beta-GaSe (space group P63/mmc), -1% biaxial strain in the (10-10) plane by rVV10 => elastic strain energy 1.121 meV atom⁻¹, mean in-plane stress σ_∥ (positive = tensile) -0.724 GPa
silver(II) fluoride (AgF2) (space group P2_1/c) by hybrid DFT (HSE06) => volume per atom 15.7 A^3/atom [experimental value: AgF2 (Pbca): volume 13.59 Å³/atom (diffraction)]
YNiAuZn (space group R3m), +0.75% biaxial strain in the (0001) plane by DFT (r2SCAN) => ε_zz (z normal to the (0001) plane) -0.945 %
Rh2NiSb (space group I4/mmm) by DFT (PBEsol) => incompressibility 221 GPa
ordered Ba1.5Ca2.5Cd (space group P1) by DFT (r2SCAN) => volume per atom 42.9 A^3/atom
ordered ZnSnS1.5Se0.5 (space group Cm) by DFT (r2SCAN) (remark: doubtful: it relaxed to a cell whose proportions differ from the given one's by over 8%) => heat of formation -0.61 eV/atom
CaMgGe3 (space group Pmn2_1) by PET-OMAD-S (machine-learned potential) => heat of formation -0.23 eV/atom
ordered PbZnS1.5Te0.5 (space group R3m) by hybrid DFT (HSE06) => calculated minimum direct band gap 1.398 eV, hole eff. mass (directional harmonic avg.) 0.382 m_0
LiC (space group Immm) by MACE-MPA-0 (machine-learned potential) => heat of formation -0.06 eV/atom [experimental value: formation enthalpy -59.4 kJ/mol for Li2C2 (give or take 0.022, at 298 K, from the heat of hydrolysis)]
FeCd2Ag (space group P4/mmm), +3% biaxial strain in the (001) plane, other dimensions held by HSE12s (remark: doubtful; without LO-TO splitting) => highest Γ-point phonon frequency 146 cm⁻¹
Ge7C (space group Pmm2) by DFT (r2SCAN) => volume per atom 19.7 A^3/atom
hafnium oxide (HfO2) (space group P4_2/nmc), +3% uniaxial strain along [001] by hybrid DFT (HSE06) => mean ε_trans -0.258 %
TaNbCN (space group Pmma) by DFT (PBEsol) => volume per atom 10.7 A^3/atom
SrCu2F6 (space group P-31m) by r2SCAN+rVV10 => volume per atom 13.8 A^3/atom
ZrTi2NbGe2 (space group P4mm) by hybrid DFT (HSE06) => calculated VBM–CBM gap 0.00 eV
ordered PtTa0.75Nb0.25 (space group I4/mmm), on the lattice of Pt4NbV3 by r2SCAN+D3(BJ) => average DOS within approximately ±0.2 eV of the Fermi level 0.450 states/eV per atom
ilmenite-type zinc metagermanate, -2.4% biaxial strain in the (0001) plane by MN15-L => calculated VBM–CBM gap 3.70 eV
Sc2RuNi (space group P4/mmm) by AM05 => average DOS within approximately ±0.2 eV of the Fermi level 0.416 states/eV per atom
ZrIn3 (space group I4/mmm), +1.2% biaxial strain in the (001) plane by PET-MAD-S 1.6 (machine-learned potential) => lowest ω_opt(Γ) (< 0 if imaginary) 85.38 cm⁻¹
ordered Sr0.25Ca0.75Hg2 (space group Cm) by PET-OMAD-S (machine-learned potential) => aggregate shear-wave velocity V_S 1.308 km s⁻¹, θ_D from elastic constants 149.0 K
ordered Mg0.6Hg0.4O (space group R-3m) by DFT (r2SCAN) (remark: doubtful) => hole eff. mass (directional harmonic avg.) 1.050 m_0
MgZn4Se5 (space group I-4m2) by hybrid DFT (HSE06) => lowest ω_opt(Γ) (< 0 if imaginary) 49.15 cm⁻¹
magnesium gallium selenide (MgGa2Se4) (space group P-42m) by rSCAN (remark: doubtful: it includes the strain energy of another functional's geometry) => heat of formation -0.93 eV/atom
TaRh2B4 (space group Immm), +1.5% uniaxial strain along [001] by SOGGA11 => volume per atom 9.7 A^3/atom
L12 Ni3In, +2.4% uniaxial strain along [001] by DFT (r2SCAN) => lowest ω_opt(Γ) (< 0 if imaginary) 128.9 cm⁻¹
CaLaAu4 (space group Imm2) by optB88-vdW (remark: doubtful: it includes the strain energy of another functional's geometry) => heat of formation -0.84 eV/atom
Rb2AuBr (space group Cmcm) by PET-MAD-S 1.6 (machine-learned potential) => volume per atom 39.3 A^3/atom
Sr3NbSn2O9 (space group P-3m1) by DFT (r2SCAN) => volume per atom 13.5 A^3/atom
Zr3Ti3Ge2As (space group P-62m), -1% biaxial strain in the (0001) plane by HISS => calculated VBM–CBM gap 0.00 eV
WNbRuNi (space group Pmmm) by hybrid DFT (HSE06) => heat of formation -0.05 eV/atom
Ti4AlAg3 (space group I4/mmm) by EAM (force field) => volume per atom 17.7 A^3/atom
V2NbSi2 (space group P4/mbm) by r2SCAN+SOC => heat of formation -0.53 eV/atom